Calculated properties

L12 HfIr3 | DFT-PBEsol | lattice constant a: 3.924 Å [lab value: a = 3.935 Å (L1_2)]
Hf0.25Zr0.75O2 (Pca2₁) doped with Ce at 3.12% of the cation sublattice, zero stress, one Zr24Hf7CeO64 special quasirandom structure (SQS) | DFT (r2SCAN) | lattice constant a: 5.287 Å | lattice constant b: 5.076 Å | lattice constant c: 5.102 Å
B1-phase AlN with Er occupying 25% of cation sites, zero stress, one Al36Er12N48 special quasirandom structure (SQS) | DFT (r2SCAN) (remark: not checked against measurements) | lattice constant a: 4.324 Å
LaNiP (space group P63/mmc) | DFT (r2SCAN) | lattice constant a: 4.011 Å | lattice constant c: 16.516 Å
wurtzite-structure AlN containing 8.33 at.% magnesium and 8.33 at.% titanium relative to total cations, (0001)-oriented film at -3% biaxial strain, single Al40Mg4Ti4N48 special quasirandom structure | DFT (r2SCAN) (remark: not checked against measurements) | lattice constant a: 3.056 Å | lattice constant c: 5.087 Å
CaZrO3 perovskite, (001) epitaxial film at a biaxial misfit strain of -1%, P21/m phase, pseudocubic axes chosen so that a ≤ b | DFT (LDA) (remark: not checked against measurements) | lattice constant a: 3.915 Å | lattice constant b: 3.915 Å | lattice constant c: 3.986 Å | volume per formula unit: 61.05 Å³ | mean bond angle at the anions that join octahedra: 143.6 degrees | largest deviation of a cell angle from 90°: 2.1 degrees
wurtzite-structure Al0.75Sc0.25N containing 2.08 at.% calcium and 2.08 at.% hafnium relative to total cations, zero stress, one Al34Sc12HfCaN48 special quasirandom structure (SQS) | DFT (LDA) (remark: not checked against measurements) | lattice constant a: 3.225 Å | lattice constant c: 4.959 Å
Ga0.75Sc0.25N in the layered hexagonal phase constrained flat, with anion-site O at 6.25% and compensating cation vacancies at 2.08% of cation sites, zero stress, one Ga35Sc12N45O3 special quasirandom structure (SQS) | DFT (LDA) (remark: not checked against measurements) | lattice constant a: 3.390 Å | lattice constant c: 4.507 Å
wurtzite-structure GaN containing 16.7 at.% calcium and 8.33 at.% tantalum relative to total cations, zero stress, one Ga36Ca8Ta4N48 special quasirandom structure (SQS) | r²SCAN+rVV10 (remark: not checked against measurements) | lattice constant a: 3.301 Å | lattice constant c: 5.279 Å
rock salt Al0.75Sc0.25N with Y on 4.17% of the cation sites, stress-free, one quasi-random Al34Sc12Y2N48 cell | DFT-PBEsol (remark: not checked against measurements) | lattice constant a: 4.216 Å
wurtzite-structure AlN containing 2.08 at.% lithium and 4.17 at.% hafnium relative to total cations, zero stress, one Al45Hf2LiN48 special quasirandom structure (SQS) | DFT (r2SCAN) (remark: not checked against measurements) | lattice constant a: 3.133 Å | lattice constant c: 4.989 Å
(Ca, Ti) co-doped layered hexagonal AlN with 8.33% Ca and 8.33% Ti on the cation sites, layers held flat, zero stress, one Al40Ca4Ti4N48 special quasirandom structure (SQS) | DFT-PBEsol (remark: not checked against measurements) | lattice constant a: 3.371 Å | lattice constant c: 4.223 Å
wurtzite-structure AlN containing 4.17 at.% gallium and 4.17 at.% lutetium relative to total cations, zero stress, one Al44Ga2Lu2N48 special quasirandom structure (SQS) | DFT (LDA) (remark: not checked against measurements) | lattice constant a: 3.116 Å | lattice constant c: 4.975 Å
wurtzite-structure Al0.67Sc0.33N containing 4.17 at.% magnesium and 4.17 at.% hafnium relative to total cations, zero stress, one Al28Sc16Hf2Mg2N48 special quasirandom structure (SQS) | DFT-PBEsol (remark: not checked against measurements) | lattice constant a: 3.307 Å | lattice constant c: 4.961 Å
SrTiO3 perovskite, I4cm film in (001) orientation, in-plane lattice locked to LaNiO3, pseudocubic axes labeled so that a ≤ b | DFT-PBEsol (remark: not checked against measurements) | lattice constant a: 3.796 Å | lattice constant b: 3.796 Å | lattice constant c: 4.006 Å | volume per formula unit: 57.71 Å³ | mean bond angle at the anions that join octahedra: 168.0 degrees
NaCl-type Al0.67Sc0.33N with Hf on 12.5% of cation sites, compensated by 4.17% cation-site vacancies, zero stress, one Al24Sc16Hf6N48 special quasirandom structure (SQS) | DFT-PBEsol (remark: not checked against measurements) | lattice constant a: 4.289 Å
wurtzite AlN doped with 12.5% B on the cation sites, zero stress, one Al42B6N48 special quasirandom structure (SQS) | r²SCAN+rVV10 (remark: not checked against measurements) | lattice constant a: 3.039 Å | lattice constant c: 4.877 Å
sphalerite-structure GaN:(Mg,Si) with 25 at.% Mg and 25 at.% Si relative to all cations, zero stress, one Ga24Mg12Si12N48 special quasirandom structure (SQS) | DFT-PBEsol (remark: not checked against measurements) | lattice constant a: 4.459 Å
sphalerite-type AlN with Cr occupying 50% of the cation sublattice, zero stress, one Al24Cr24N48 special quasirandom structure (SQS) | DFT (r2SCAN) (remark: not checked against measurements; an electronic state is unsure) | lattice constant a: 4.421 Å
Pca2₁ ZrO2 with 3.12% Ba on cation sites, compensated by vacancies on 1.56% of O sites, (001)-oriented film at +3% biaxial strain, single Zr31BaO63 special quasirandom structure | DFT-PBEsol (remark: not checked against measurements) | lattice constant a: 5.434 Å | lattice constant b: 5.204 Å | lattice constant c: 5.015 Å
wurtzite-structure GaN containing 4.17 at.% magnesium and 4.17 at.% zirconium relative to total cations, zero stress, one Ga44Mg2Zr2N48 special quasirandom structure (SQS) | r²SCAN+rVV10 (remark: not checked against measurements) | lattice constant a: 3.202 Å | lattice constant c: 5.189 Å
Pca2₁ ZrO2 with 6.25% Ca on cation sites, compensated by vacancies on 3.12% of O sites, zero stress, one Zr30Ca2O62 special quasirandom structure (SQS) | DFT (r2SCAN) (remark: not checked against measurements; the polar phase is strongly distorted) | lattice constant a: 5.239 Å | lattice constant b: 5.101 Å | lattice constant c: 5.146 Å
RP-structured Sr3Ti2O7, (001) film at -2% biaxial strain, space group Ccce, the ideal Ruddlesden-Popper cell's axes a ≤ b | r²SCAN+rVV10 (remark: not checked against measurements) | lattice constant a: 3.813 Å | lattice constant b: 3.813 Å | lattice constant c: 20.607 Å | volume per formula unit: 149.78 Å³ | mean bond angle at the anions that join octahedra: 174.3 degrees
polar Pca2₁ phase of Hf0.5Zr0.5O2 with 12.5 cat.% Al and 6.25 cat.% W, zero stress, one Hf13Zr13Al4W2O64 special quasirandom structure (SQS) | DFT (LDA) (remark: not checked against measurements) | lattice constant a: 5.178 Å | lattice constant b: 4.935 Å | lattice constant c: 4.973 Å
Pca2₁ Hf0.5Zr0.5O2 with 6.25% Al on cation sites, compensated by vacancies on 1.56% of O sites, (001)-oriented film at 0% biaxial strain, single Hf15Zr15Al2O63 special quasirandom structure | DFT (LDA) (remark: not checked against measurements) | lattice constant a: 5.179 Å | lattice constant b: 4.977 Å | lattice constant c: 5.003 Å
wurtzite Al0.75Sc0.25N with Mg on 8.33% of the cation sites and Ti on 8.33% of the cation sites, stress-free, one quasi-random Al28Sc12Ti4Mg4N48 cell | DFT-PBEsol (remark: not checked against measurements) | lattice constant a: 3.279 Å | lattice constant c: 4.951 Å
FeB-type titanium monoboride | DFT (r2SCAN) | lattice constant a: 6.1024 Å | lattice constant b: 3.0475 Å | lattice constant c: 4.557 Å [lab value: a = 6.12, b = 3.06, c = 4.56 Å (diffraction, on the paper's own axes)]
wurtzite-structure GaN containing 16.7 at.% calcium and 16.7 at.% silicon relative to total cations, (0001)-oriented film at -2% biaxial strain, single Ga32Ca8Si8N48 special quasirandom structure | r²SCAN+rVV10 (remark: not checked against measurements) | lattice constant a: 3.169 Å | lattice constant c: 5.276 Å
LaScO3 perovskite, (001) epitaxial film at a biaxial misfit strain of +3%, P21/m phase, pseudocubic axes chosen so that a ≤ b | r²SCAN+rVV10 (remark: not checked against measurements) | lattice constant a: 4.163 Å | lattice constant b: 4.163 Å | lattice constant c: 3.958 Å | volume per formula unit: 68.57 Å³ | mean bond angle at the anions that join octahedra: 148.0 degrees | largest deviation of a cell angle from 90°: 1.4 degrees
layered hexagonal (held flat) AlN with Ca on 16.7% of the cation sites and Ta on 8.33% of the cation sites, stress-free, one quasi-random Al36Ca8Ta4N48 cell | DFT (r2SCAN) (remark: not checked against measurements) | lattice constant a: 3.457 Å | lattice constant c: 4.290 Å
Mg2Ir5GaB2 (space group P4/mbm) | DFT (r2SCAN) | lattice constant a: 9.402 Å | lattice constant c: 2.923 Å
B1-phase Zn0.67Mg0.33O with Be occupying 8.33% of cation sites, zero stress, one Zn28Mg16Be4O48 special quasirandom structure (SQS) | DFT (LDA) (remark: not checked against measurements) | lattice constant a: 4.180 Å